{"formula": "Be6Hg2Mg3ZnTe12", "sg": "Cm", "xc": "HSE06", "harmonic average of the effective mass of holes over crystal directions [mₑ]": 0.430, "excess enthalpy over a mechanical mixture of P3m1 Be3HgZn2Te6 and P3m1 Be3HgMg2Te6 [meV per atom]": 2.015}
{"formula": "Pb5SnSeS5", "sg": "Pm", "xc": "r²SCAN-L", "remark": "doubtful: it includes the strain energy of another functional's geometry", "excess enthalpy over a mechanical mixture of P2/m Pb5SnS6 and P2/m Pb5SnSe6 [meV per atom]": 0.400}
{"formula": "WIr2Al", "case": "thin (110)-oriented layer, ≈10 Å thick, Al → Cu substitution at the outermost Al sites", "xc": "r2SCAN", "work function Φ [eV]": 5.01}
{"formula": "(100) In3B2PAs4 surface", "sg": "Imm2", "case": "3.8 Å thin film", "xc": "HSE06", "calculated lowest direct bandgap [eV]": 0.840}
{"formula": "ordered SnSe0.25S0.75", "sg": "P1", "xc": "rev-vdW-DF2", "calculated band gap [eV]": 0.62, "experiment": "SnSe0.25S0.75 (alloy, orthorhombic, Pnma): smallest direct gap = 1.2 eV (film, UV-Vis transmission)"}
{"formula": "(101) GdCo2B2 surface", "sg": "I4/mmm", "case": "9.9 Å thin film", "xc": "PET-OMat-S (machine-learned potential)", "specific surface energy [J/m2]": 2.33}
{"formula": "Zr3Ga3Al", "case": "thin (100)-oriented layer, thickness ≈ 10 Å, indices referred to the ordered cell, In substituted for the outermost Al", "xc": "HSE06", "electronic density of states near the Fermi level (within about 0.2 eV) [states/eV per atom]": 0.320}
{"formula": "RuIn2", "sg": "P4/mmm", "case": "neutral In antisite on the Ru site (InRu), 24 atoms per supercell", "xc": "HISS", "electronic density of states near the Fermi level (within about 0.4 eV) [states/eV per atom]": 0.312}
{"formula": "Mg4RhPd2Au", "sg": "R-3m", "xc": "HSE06", "calculated band gap [eV]": 0.00}
{"formula": "(10-11) SrMn2F6 surface", "sg": "P-31m", "case": "3.5 Å thin film", "xc": "HISS", "IP [eV]": 7.32}
{"formula": "UPtGe", "sg": "Imm2", "xc": "r2SCAN", "calculated band gap [eV]": 0.00}
{"formula": "(11-20) Fe2Co2PtNi surface", "sg": "P-3m1", "case": "8.1 Å thin film", "xc": "HSE06", "remark": "doubtful: the cells may be in different spin or electronic states, so their differences needn't come from the stated change", "electronic density of states near the Fermi level (within about 0.2 eV) [states/eV per atom]": 0.229, "spin polarization near EF [%]": 1.88}